{"formula": "TiAl4", "sg": "R-3m", "case": "(11-20) surface, 8.8 Å film", "xc": "PW91", "average DOS within approximately ±0.2 eV of the Fermi level [states/eV per atom]": 0.718}
{"formula": "tetragonal ordered W0.75Mo0.25O3", "sg": "No. 75", "case": "Mo_W (q = 0) defect (site 3 of 3), 32-atom supercell", "xc": "HSE06@PBE", "calculated largest energy gap near the Fermi level [eV]": 2.357, "calculated electronic gap between occupied and empty levels [eV]": 2.357}
{"formula": "rhombohedral indium selenide (InSe)", "sg": "No. 160", "case": "2D form, 1L", "xc": "HSE06@PBE", "electron affinity [eV]": 4.07, "experiment": "InSe (layered, R3m): electron affinity 4.45 eV (few layers)"}
{"formula": "orthorhombic rubidium aluminum oxide (RbAlO2)", "sg": "No. 33", "case": "(100) surface, 8.5 Å thick layer", "xc": "DFT (PBEsol)", "remark": "doubtful: it includes the strain energy of another functional's geometry", "surface formation energy [J/m²]": 0.80}
{"formula": "rhombohedral PbCdSSe", "sg": "No. 160", "case": "S_Se (q = 0) defect, vs. pure elements, 28 atoms/cell", "xc": "DFT-LDA", "E_form [eV]": -0.27}
{"formula": "monoclinic ZnPS3", "sg": "No. 12", "xc": "PET-MAD-S 1.6+D3(BJ) (machine-learned potential)", "mean atomic volume [Å³ per atom]": 19.6}
{"formula": "HPbOBr", "sg": "Pnma", "case": "neutral Pb vacancy, 32-atom cell, from the pure elements", "xc": "PET-OMat-S (machine-learned potential)", "E_form [eV]": 4.18}
{"formula": "tetragonal magnesium manganese telluride (MgMn3Te4)", "sg": "No. 115", "case": "Mn_Mg (q = 0) defect, vs. pure elements, 32 atoms/cell", "xc": "DFT (PBEsol)", "E_form [eV]": 1.74}
{"formula": "tetragonal sodium aluminum germanide (NaAlGe)", "sg": "No. 129", "case": "V_Ge (q = 0) defect, 24-atom supercell", "xc": "DFT (PBE)", "average DOS within approximately ±0.4 eV of the Fermi level [states/eV per atom]": 0.213}
{"formula": "tetragonal nickel boride (Ni2B)", "sg": "No. 140", "case": "(100) surface, 9.9 Å thick layer", "xc": "DFT (PBE)", "average DOS within approximately ±0.2 eV of the Fermi level [states/eV per atom]": 0.718}
{"formula": "tetragonal intermetallic Fe2CoNi", "sg": "No. 123", "xc": "DFT-LDA", "formation energy [eV atom⁻¹]": 0.00}
{"formula": "trigonal intermetallic TiNb3Ru6Al2 (10-10) surface", "sg": "No. 164", "case": "11.3 Å thick layer", "xc": "rev-vdW-DF2", "average DOS within approximately ±0.2 eV of the Fermi level [states/eV per atom]": 0.580}
{"formula": "LiAg2", "sg": "P2/m", "case": "neutral Li vacancy, 24-atom cell", "xc": "DFT-LDA", "average DOS within approximately ±0.4 eV of the Fermi level [states/eV per atom]": 0.267}
{"formula": "monoclinic In2AlPAs2", "sg": "No. 8", "case": "Si_P defect, doped with 16.7% silicon", "xc": "DFT (PBE)", "lattice parameter a [angstrom]": 13.92, "lattice parameter b [angstrom]": 4.198, "unit cell dimension c [angstrom]": 5.987, "average of the 4 shortest interatomic distances from the doping site [angstrom]": 2.537, "relative change in mean atomic volume [%]": 0.514}
{"formula": "gallium sulfide (GaS)", "case": "Pb_Ga defect in a sheet, substituted fraction x = 1/18", "xc": "DFT (PBE)", "remark": "doubtful", "net magnetic moment of the simulation cell (spin only) [μB]": 0.968}
{"formula": "Zn2SSe", "sg": "R3m", "case": "(11-20) surface, 3.9 Å film", "xc": "PET-OMat-S (machine-learned potential)", "surface formation energy [J/m²]": 0.26}